First-principles data

orthorhombic BaLaIr$_2$Ge$_6$ (Amm2) by r²SCAN -> elastic Debye temperature θ$_D$ 302.5 K
trigonal Al$_4$AsSb$_3$ (P3m1), +3% uniaxial strain along [0001] by PBE0 -> theoretical smallest direct gap 1.548 eV
MgZn3Te4 (P-43m), +3% biaxial strain in the (110) plane by GGA-PBEsol -> V/N 30.3 Å³ per atom
cubic BN (F$\bar{4}$3m), +2% uniaxial strain along [001], other dimensions held by r²SCAN+D3(BJ) -> E$_{strained}$ − E$_{unstrained}$ 5.970 meV/atom, uniaxial stress (+ tensile, − compressive) 16.26 GPa
tetragonal LaNi$_2$P$_2$ (I4/mmm), at 2.5 GPa by GGA-PBEsol -> resistivity ρ at 300 K 21.4 μΩ cm; vs experiment: LaNi2P2 (I4/mmm) at ambient pressure: resistivity = 152 μΩ cm (polycrystal, 300 K, four-probe ac)
monoclinic Hf$_2$ZrTi$_3$N$_6$ (C2/m) by rev-vdW-DF2 -> DOS near E$_F$ (about ±0.4 eV) 0.399 states/eV per atom
monoclinic Li$_5$VO$_5$ (C2/m) by vdW-DF2 (remark: doubtful) -> m$_e$* 1.33 m_e
orthorhombic LaCN$_2$F (Cmcm) by GGA-PBEsol -> V/N 12.9 Å³ per atom
ZrNbV4 (F-43m) by WC -> DOS near E$_F$ (about ±0.2 eV) 1.678 states/eV per atom
KTlBa2Br6 (R3) by LDA -> ΔE$_f$ -2.04 eV/atom
tetragonal ZnTiN$_2$ (I$\bar{4}$2d) by GGA-PBEsol -> lowest zone-center optical phonon frequency (negative if imaginary) 151.8 cm⁻¹, average high-frequency dielectric constant 8.202, directionally averaged long-wavelength refractive index 2.864, refractive index difference n$_e$ − n$_o$ 0.095
HfCuSi2 (P4/nmm), +2.4% biaxial strain in the (001) plane by r²SCAN -> V/N 15.4 Å³ per atom